We ran HSE06 on Ba2B10O17 (P-1) (remark: it relaxed far from the starting structure) and found that its formation energy is -2.69 eV/atom. We ran vdW-DF-cx on defect chalcopyrite HgIn2Te4 (I-4, no. 82) and found that its cell length a is 6.260 Å and its unit-cell parameter c is 12.372 Å. Experiment gives it a = 6.186, c = 12.37 Å (defect chalcopyrite, 298 K, structure assignment marked uncertain). When perovskite YTiO3 (Pnma) is calculated with PBEsol, the cell length a is 5.649 Å, the lattice parameter b is 7.576 Å and the unit-cell parameter c is 5.264 Å. Experimentally, it has a = 5.672 Å (295 K, X-ray diffraction, on the paper's own axes). We ran PET-OMATPES (a learned potential that was trained on r2SCAN), at its own relaxed structure and not DFT's on monoclinic B2S3 and found that its average volume per atom is 21.1 Å³/atom. When B2S3 (P21/c) is measured, the volume is 20.04 Å³/atom (diffraction). When pyrite-type MnSe2 (Pa-3) is calculated with RPBE, the formation energy is -0.28 eV/atom. In experiments on it, the formation enthalpy is -180.5 kJ/mol (298 K). When fluorite-type LuH2 (Fm-3m) is calculated with r2SCAN+rVV10, the cell length a is 4.976 Å. In the lab, it shows a = 5.033 Å (cubic fluorite-type, powder). We ran PBE0 on PbVO3Cl (Pnma, no. 62) and found that its calculated direct band gap is 4.29 eV. Experiment gives it a band gap of 2.25 eV (powder, diffuse reflectance). When K3Mo10O30 (C2/m) is calculated with r²SCAN, the atomisation energy per atom is 5.49 eV/atom. When ZnCr2Se4 (Fd-3m) is calculated with vdW-DF2, the spin moment of chromium is 2.88 Bohr magnetons. In experiments on ZnCr2Se4 (Fd-3m), the ordered moment is 3 μB (for Cr, 4.2 K). We ran PBE on pyrite-type NiSe2 (Pa-3) and found that its average volume per atom is 17.4 Å³/atom. Measurements on NiSe2 (Pa-3) find a volume of 17.65 Å³/atom (diffraction). When otavite (CdCO3) is calculated with optB86b-vdW, the incompressibility is 101 GPa. When it is measured, the bulk modulus is 97 GPa. When Ba2BiInSe5 (Cmc2_1, no. 36) is calculated with r2SCANh, the calculated band-gap energy is 1.95 eV. In the lab, it shows an optical gap of 1.4 eV (powder, 298 K, diffuse reflectance).